Simulation summary

Task: estimate the vdW-DF-cx result for Zr6AuBi2 (space group P-62m).
Answer: near-Fermi-level density of states (DOS, window half-width ≈ 0.2 eV) 0.679 states/eV per atom

Q: What does PBEsol+SOC give for KDyO2 (space group R-3m)?
A: The near-Fermi-level density of states (DOS, window half-width ≈ 0.2 eV) is 1.333 states/eV per atom, the largest atomic spin magnetic moment is 4.729 Bohr magnetons and the largest orbital moment magnitude on any atom is 2.524 Bohr magnetons.

Task: estimate the MACE-MPA-0 (machine-learned potential) result for Al5B2P2As5 (space group #160).
Answer: enthalpy of formation -0.21 eV/atom

Task: estimate the DFT (r2SCAN) result for CrGd2O6 (space group #121).
Answer: enthalpy of formation -2.92 eV/atom

Q: What does PET-OMat-S (machine-learned potential) give for TlNbHf2 (space group #63)?
A: The enthalpy of formation is 0.03 eV/atom.

Task: estimate the DFT (PBEsol) result for Ru4Hf3N7 (space group #12) (remark: doubtful: two programs disagree under PBEsol).
Answer: enthalpy of formation -0.57 eV/atom

Task: estimate the DFT (r2SCAN) result for CsPo (space group Pbam) (+2% biaxial strain in the (001) plane).
Answer: conduction-band effective mass 0.79 m_e

Task: estimate the EAM (force field) result for Au2AgPd4 (space group #5) (C2 ordering).
Answer: incompressibility 171 GPa

Q: What does GAM give for Sn6Ge7Pb3 (space group #6) (remark: doubtful: it includes the strain energy of another functional's geometry)?
A: The enthalpy of formation is 0.24 eV/atom.

Q: What does vdW-DF2 give for IrHfSr2O6 (space group #12) (at 10 gigapascals)?
A: The near-Fermi-level density of states (DOS, window half-width ≈ 0.2 eV) is 0.471 states/eV per atom, the spin polarisation in the vicinity of the Fermi level is -61.56 % and the largest atomic spin magnetic moment is 0.589 Bohr magnetons.

Q: What does hybrid DFT (HSE06) give for ScCa2AsO6 (space group #225)?
A: The ρ_calc is 4.317 g cm⁻³, the average distance from each atom to its closest neighbor is 2.015 Å, the cell parameter a is 7.694 Å and the ⟨d⟩ from the As site to its 6 NNs is 1.810 Å.

Q: What does DFT (r2SCAN) give for ZnAgTe2 (space group #43)?
A: The near-Fermi-level density of states (DOS, window half-width ≈ 0.4 eV) is 0.562 states/eV per atom.

Task: estimate the DFT (r2SCAN) result for Cu7Au (space group #225).
Answer: theoretical band gap 0.00 eV

Task: estimate the PET-OMat-S (machine-learned potential) result for VKS2 (space group #160).
Answer: enthalpy of formation -1.01 eV/atom

Q: What does PET-OMat-S (machine-learned potential) give for BiSnCsBr6 (space group #149)?
A: The enthalpy of formation is -1.18 eV/atom.

Task: estimate the PBEsol+DMFT result for CuGeF4 (space group C2/c) (at 3 GPa).
Answer: largest long-lived d-shell local moment in the paramagnetic state 0.970 Bohr magnetons and maximum short-time (τ = 0) d-shell moment 0.989 Bohr magnetons

Task: estimate the rMS-RPBEl result for Ni2PdMoGe2 (space group #99) ([110], [001] shear strain component = +3.6%).
Answer: near-Fermi-level density of states (DOS, window half-width ≈ 0.2 eV) 0.824 states/eV per atom

Task: estimate the DFT (LDA) result for GaCu2Sc2 (space group #127) (uniaxial [110] strain of +2.4%) (remark: doubtful).
Answer: near-Fermi-level density of states (DOS, window half-width ≈ 0.2 eV) 0.738 states/eV per atom

Task: estimate the DFT (PBEsol) result for Co6Mn5Ge (space group #71).
Answer: near-Fermi-level density of states (DOS, window half-width ≈ 0.4 eV) 0.655 states/eV per atom, spin polarisation in the vicinity of the Fermi level 77.29 %, G_VRH 114.7 GPa, Hill Young's modulus E_H 294.1 GPa, largest atomic spin magnetic moment 2.792 Bohr magnetons and Voigt-Reuss-Hill Poisson ratio ν_VRH 0.282

Q: What does MVS give for Sn2InCuO6 (space group #146) (uniaxial [0001] strain of -1.5%)?
A: The near-Fermi-level density of states (DOS, window half-width ≈ 0.2 eV) is 0.729 states/eV per atom.

Q: What does DFT (PBEsol) give for La3Se2S (space group #71)?
A: The enthalpy of formation is -2.09 eV/atom.

Q: What does hybrid DFT (HSE06) give for cobalt disilicide (CoSi2) (space group #12)?
A: The near-Fermi-level density of states (DOS, window half-width ≈ 0.2 eV) is 0.285 states/eV per atom.

Q: What does DFT (LDA) give for GaY2CdO (space group #123)?
A: The near-Fermi-level density of states (DOS, window half-width ≈ 0.2 eV) is 0.433 states/eV per atom.

Q: What does DFT (PBEsol) give for Zn3SeTe2 (space group #21)?
A: The ρ_calc is 6.284 g cm⁻³, the average distance from each atom to its closest neighbor is 2.574 Å, the cell parameter a is 4.217 Å, the lattice constant b is 7.114 Å, the cell parameter along the c axis is 9.342 Å and the d_avg (Zn site to first-shell neighbours) is 2.574 Å.

Task: estimate the MACE-MPA-0 (machine-learned potential) result for CoLaGeN (space group #129).
Answer: enthalpy of formation -0.84 eV/atom

Q: What does hybrid DFT (HSE06) give for Fe6ZrGe4Si2 (space group #191) (remark: doubtful: this method may have relaxed the cell to another structure than the given one)?
A: The enthalpy of formation is -0.19 eV/atom.

Task: estimate the DFT (r2SCAN) result for Co3Pd5 (space group P4/mmm) (+1.5% biaxial strain in the (001) plane).
Answer: near-Fermi-level density of states (DOS, window half-width ≈ 0.2 eV) 0.820 states/eV per atom, spin polarisation in the vicinity of the Fermi level -68.35 %, largest atomic spin magnetic moment 2.245 Bohr magnetons, orbital moment m_orb of the most strongly magnetic element 0.105 Bohr magnetons, E_strained − E_unstrained 4.350 meV per atom and average in-plane normal stress (+ tensile, − compressive) 2.979 GPa

Q: What does r2SCAN+D3(BJ)-ATM+SOC give for tetragonal diplatinum silicide?
A: The average volume per atom is 15.3 Å3/atom.
In experiments on it, the volume is 15.49 Å³/atom (diffraction).

Task: estimate the HISS result for alpha2-trititanium aluminide ((10-10)-plane biaxial strain: -1.2%).
Answer: E_strained − E_unstrained 1.925 meV per atom and average in-plane normal stress (+ tensile, − compressive) -2.344 GPa

Q: What does hybrid DFT (HSE06) give for Al2InScN4 (space group #123) (constrained to the ScInGa2N4 lattice)?
A: The theoretical band gap is 2.32 eV.

Q: What does DFT (r2SCAN) give for B20 cobalt monogermanide?
A: The enthalpy of formation is -0.06 eV/atom.

Q: What does mTASK give for IrZrAs (space group #129)?
A: The near-Fermi-level density of states (DOS, window half-width ≈ 0.4 eV) is 0.460 states/eV per atom.